Task: estimate the GGA-PBEsol result for PdAg2 (001) [Immm] (film thickness 13.0 Å).
Answer: Fermi-level density of states 0.357 states/eV per atom

Q: What does PET-OMat-S (machine-learned potential) give for TaMnSi4 [C2/m]?
A: The lowest ω_opt(Γ) (< 0 if imaginary) is 183.2 cm-1.

Task: estimate the rSCAN result for alpha-cristobalite GeO2 (001) [P41212] (film thickness 9.0 Å).
Answer: VBM depth below vacuum 8.40 eV

Task: estimate the GGA-PBEsol result for L12 PrPt3 (111) [Pm-3m] (film thickness 4.7 Å).
Answer: density of states within about 0.2 eV of the Fermi energy 2.940 states/eV per atom, near-EF spin polarization 72.82 % and largest local magnetic moment (spin contribution) 1.752 μ_B

Task: estimate the LDA result for a sheet of MnNiSe2 [R3m] (2L).
Answer: magnetic moment per atom 0.82 μB/atom

Task: estimate the LDA result for MnCoGe2 (100) [C2/m] (film thickness 5.5 Å) (remark: doubtful: it includes the strain energy of another functional's geometry).
Answer: surface energy σ 2.27 J m⁻²

Q: What does r²SCAN+rVV10 give for a sheet of HSnPO3 [Cc] (1-layer-thick film)?
A: The VBM depth below vacuum is 6.38 eV.

Task: estimate the r²SCAN result for Ag4SeTe (010) [Pc] (film thickness 8.7 Å).
Answer: surface energy σ 0.41 J m⁻²

Task: estimate the HSE result for a sheet of TiCl3.
Answer: electron affinity χ 4.39 eV

Q: What does HSE06@PBE give for a neutral Hf-on-Zr antisite (HfZr) in HfZrO4 [Pc] (supercell of 24 atoms)?
A: The theoretical widest DOS gap near the Fermi level EF is 6.038 eV and the theoretical gap between the highest occupied and lowest unoccupied levels is 6.038 eV.

Task: estimate the HSE result for an O dopant on a N site (ON) in willemite-II Si3N4 (x_O = 6.25%).
Answer: theoretical widest DOS gap near the Fermi level EF 5.028 eV and theoretical gap between the highest occupied and lowest unoccupied levels 0.000 eV
Experiment gives undoped Si3N4 (amorphous) a band gap of 5.0 eV (298 K).

Task: estimate the r²SCAN+rVV10 result for a neutral Sn-site vacancy (VSn) (site 1 of 2) in a sheet of Sn3PbO4 (supercell of 32 atoms).
Answer: total spin magnetic moment of the cell 2 μ_B and largest local magnetic moment (spin contribution) 0.107 μ_B

Q: What does GGA-PBEsol give for rock-salt SrO [Fm-3m]?
A: The volume per atom is 16.9 A^3/atom.
In experiments on it, the volume is 17.18 Å³/atom (diffraction).

Q: What does r²SCAN give for LaRhGe3 (100) [I4mm] (film thickness 4.4 Å)?
A: The average nearest-neighbor distance is 2.610 angstrom, the film thickness t from the outermost nuclear positions is 2.622 angstrom and the minimum nearest-neighbour distance is 2.448 angstrom.

Q: What does GGA-PBEsol give for Zn12SeSTe10 [P1]?
A: The E_form is -0.44 eV/atom.

Q: What does HSEsol give for a sheet of SnSSe [P63mc] (4L) (remark: doubtful)?
A: The VBM depth below vacuum is 6.91 eV.

Q: What does GGA-PBE give for a sheet of Ge4TeSe3?
A: The E_form is -0.15 eV/atom.

Task: estimate the GGA-PBEsol result for a P dopant on an O site (PO) in scheelite-type PbWO4 [I41/a] (sublattice concentration 1/16).
Answer: c 12.21 angstrom, average nearest-neighbor distance at the doped site 2.288 angstrom and ΔV/V (per-atom volumes) 4.565 %

Q: What does GGA-PBEsol give for MgCd2ZnTe4 [I-4]?
A: The lattice parameter a is 6.365 angstrom, the c is 12.75 angstrom, the mass per unit volume is 5.305 g cm⁻³, the average nearest-neighbor distance is 2.698 angstrom and the avg. distance from Te to its 4 NNs is 2.759 angstrom.

Q: What does GGA-PBEsol give for a (100)-oriented surface of low cristobalite (SiO2) (film thickness 10.1 Å)?
A: The electron affinity χ is 4.78 eV.
In the lab, SiO2 (phase not stated) shows an electron affinity of 0.9 eV.

Task: estimate the GFN1-xTB (tight binding) result for Si5GeC6 [P31m].
Answer: volume per atom 11.5 A^3/atom

Task: estimate the PET-OMat-S (machine-learned potential) result for CdMnZnTe3 (010) [Imm2] (film thickness 4.4 Å).
Answer: surface energy σ 0.21 J m⁻²

Q: What does GGA-PBEsol give for the (10-10) surface of SiGe5C6 [P31m] (4.8 Å film)?
A: The surface energy σ is 1.24 J m⁻².

Task: estimate the r²SCAN result for La3Sn7 (100) [Cmmm] (film thickness 9.1 Å) (remark: doubtful).
Answer: density of states within about 0.2 eV of the Fermi energy 0.499 states/eV per atom